First-principles data

According to PBEsol, NbSiC2 (P63mc) has a volume per atom of 12.1 Å^3/atom.
According to PBE, orthorhombic CdZnSnO<sub>4</sub> (Imma, no. 74) (biaxial ε<sub>∥</sub> = +1.6%, (010) plane) has a strain-induced change in total energy of 3.967 meV/atom and an average in-plane stress (tensile positive) of 2.865 GPa.
According to PET-OMat-S (machine-learned potential), V2Te3 (R-3) has a volume per atom of 25.1 Å^3/atom.
At the LDA level, NiRhAl2 (P4/mmm) shows a volume per atom of 12.2 Å^3/atom.
At the MACE-MPA-0 (machine-learned potential) level, ZnBi2GeO6 (R3) shows a ΔH<sub>f</sub> of -1.52 eV atom⁻¹.
Measurements on BN (hexagonal (h-BN), P63/mmc) find a smallest direct gap of 6.45 eV (film, doped, 300 K, photocurrent excitation spectroscopy). According to HSE06@PBE, h-boron nitride (-1% strain applied along the [11-20] axis) has a calculated minimum direct band gap of 4.896 eV.
According to MACE-MPA-0 (machine-learned potential), NaLiVNbS6 (R3) (remark: without LO-TO splitting) has a highest Γ-point phonon frequency of 388 1/cm.
According to PBE, monoclinic Li<sub>2</sub>SnO<sub>3</sub> (lithium stannate) (C2/c, no. 15) has a calculated VBM–CBM gap of 2.50 eV.
According to PBE, monoclinic Ga<sub>5</sub>AlN<sub>6</sub> (Cm, no. 8) (biaxial ε<sub>∥</sub> = +3%, (001) plane) has a volume per atom of 12.0 Å^3/atom.
At the r2SCAN level, tetragonal Ti<sub>6</sub>AgAu (P4/mmm, no. 123) (ordered P4/mmm structure with 67% unlike-atom pairs) shows an average DOS within approximately ±0.4 eV of the Fermi level of 1.382 states/eV per atom and an energy relative to the Fm-3m ordering of 14.25 meV/atom.
At the PET-OMAD-S (machine-learned potential) level, tetragonal SrTiO3 (I4/mcm) (+3% shear strain between [110] and [001]) shows a strain-induced change in total energy of 3.378 meV/atom and a shear stress τ of 3.119 GPa.
According to LAK, monoclinic NbMoPt<sub>2</sub> (Pm, no. 6) (biaxial ε<sub>∥</sub> = +1%, (001) plane) has an average DOS within approximately ±0.2 eV of the Fermi level of 0.787 states/eV per atom.
Experiment gives unstrained HfTiO4 (phase not stated) a static permittivity of 34.6 (ceramic, furnace-cooled (low) form). According to r2SCAN, orthorhombic HfTiO<sub>4</sub> (hafnium titanate) (Pmc2<sub>1</sub>, no. 26) ((100) biaxial strain, ε<sub>∥</sub> = +1.5%, ε<sub>⊥</sub> = 0) has a static dielectric constant of 21.6.
At the MACE-MPA-0 (machine-learned potential) level, hexagonal Co<sub>2</sub>IrNiAs<sub>2</sub> (P-62m, no. 189) (biaxial ε<sub>∥</sub> = -2%, (0001) plane) shows a volume per atom of 13.1 Å^3/atom.
According to LDA, monoclinic Al<sub>3</sub>P<sub>2</sub>As (Cm, no. 8) has a hole effective mass (harmonic mean over directions) of 0.412 m_0.
According to PBE, Li2TaNbO6 (R-3) (-0.75% uniaxial strain along [1-100]) (remark: doubtful) has an electron effective mass m* of 0.63 m_0.
At the LDA level, CaMn2SbBi (P3m1) (+0.8% uniaxial strain along [11-20]) shows a magnetic moment per atom of 0.00 Bohr magnetons per atom.
At the PBEsol level, Cs2PNO6 (Pm) (+1% biaxial strain in the (100) plane) shows a volume per atom of 22.5 Å^3/atom.
At the PBEsol level, monoclinic HfZrO<sub>4</sub> (HZO) (P2<sub>1</sub>/m, no. 11) (biaxial ε<sub>∥</sub> = -2%, (001) plane) shows an electron effective mass m* of 0.78 m_0.
According to rVV10, tetragonal Ca<sub>3</sub>H<sub>2</sub>I<sub>4</sub> (I4/mmm, no. 139) (under an applied pressure of 3 GPa) has a calculated minimum direct band gap of 2.155 eV.
According to revPBE, a nanosheet of C (carbon) (-1% in-plane uniaxial strain perpendicular to the shortest lattice vector) (remark: doubtful: the k-mesh, or the interpolation on it, may be too coarse; without LO-TO splitting) has a highest Γ-point phonon frequency of 1586 1/cm.
In the lab, unstrained GeO2 (rutile, P42/mnm) shows a band gap of 4.68 eV (10 K, optical absorption). At the HSE06@PBE level, rutile germania (biaxial ε<sub>∥</sub> = +0.5%, (001) plane) shows a calculated VBM–CBM gap of 2.92 eV.
According to MACE-MPA-0 (machine-learned potential), monoclinic Ga<sub>5</sub>AlN<sub>2</sub>P<sub>4</sub> (Cm, no. 8) (remark: without LO-TO splitting) has a highest Γ-point phonon frequency of 437 1/cm.
At the PBEsol level, orthorhombic Cd<sub>3</sub>Mg<sub>4</sub>O<sub>7</sub> (Imm2, no. 44) (-1% strain applied along the [010] axis) shows a hole effective mass (harmonic mean over directions) of 1.428 m_0, a strain-induced change in total energy of 0.432 meV/atom and a tension-positive uniaxial stress of -0.943 GPa.
At the PBE+U level, orthorhombic LaMnO<sub>3</sub> (lanthanum manganite) (Pnma, no. 62) shows a magnetic moment per atom of 0.80 Bohr magnetons per atom.
According to PBE, orthorhombic PtNiGe<sub>2</sub> (Pmc2<sub>1</sub>, no. 26) has a volume per atom of 15.3 Å^3/atom.
According to HSE06@PBE, zinc-blende germanium carbide (biaxial ε<sub>∥</sub> = +2%, (001) plane) has a calculated VBM–CBM gap of 2.03 eV.
According to MACE-MPA-0 (machine-learned potential), trigonal MgHgO<sub>2</sub> (P3m1, no. 156) has a single-crystal elastic constant C44 of 9.69 GPa, a ν<sub>VRH</sub> of 0.392, a longitudinal wave speed c<sub>L</sub> in a polycrystal of 3.943 km/s, a polycrystalline transverse sound velocity of 1.665 km/s and a Debye characteristic temperature from elastic data of 227.0 K.
According to MACE-MPA-0 (machine-learned potential), monoclinic Pt<sub>3</sub>NiSi<sub>4</sub> (Pm, no. 6) (biaxial ε<sub>∥</sub> = -1%, (001) plane) has a volume per atom of 14.4 Å^3/atom.
As measured, Fe (Im-3m) at ambient pressure has a = 2.87 Å (298 K). As measured, Fe (bc cubic, Im-3m) at ambient pressure has a density of 7.86 g/cm³ (293 K). According to PBE, bcc iron (Im-3m, no. 229) (under an applied pressure of 2 GPa) has a lattice parameter a of 2.826 angstrom, a theoretical density of 8.218 g/cm^3, a mean NN distance of 2.447 angstrom, a d<sub>min</sub>(Fe–first shell) of 2.447 angstrom, a largest Fe–ligand distance in the first coordination shell of 2.447 angstrom and a (V − V<sub>0</sub>)/V<sub>0</sub> of -1.013 %.
According to PBE, rhombohedral Pb<sub>3</sub>CdS<sub>4</sub> (R-3m, no. 166) has a volume per atom of 25.4 Å^3/atom.
In the lab, SnO (P4/nmm) shows a volume of 17.46 Å³/atom (diffraction). At the vdW-DF level, alpha-tin monoxide (P4/nmm, no. 129) (remark: doubtful: it relaxed to a cell whose proportions differ from the given one's by over 8%) shows a volume per atom of 21.5 Å^3/atom.